Simulation summary

* rhombohedral GeN2Zn (space group R3m): HSE06 hybrid DFT calculated electronic band gap 0.3 eV [measured: GeN2Zn (beta-NaFeO2-type orthorhombic, Pna21): band gap 3.4 eV (powder, UV-vis diffuse reflectance)]
* monoclinic ordered Ge0.25Si0.75O2 (space group C2), -1.6% strain applied along the [100] axis: DFT-LDA calculated electronic band gap 4.5 eV
* trigonal CSiSnTa (space group P3m1), at a pressure of 20 GPa: CHGNet 0.3.0 (machine-learned potential) mean atomic volume 15 Å³ per atom
* B1 LaSe: GGA-PBE calculated electronic band gap 0.0 eV [measured: band gap 0 eV (NaCl type, a metal, no gap)]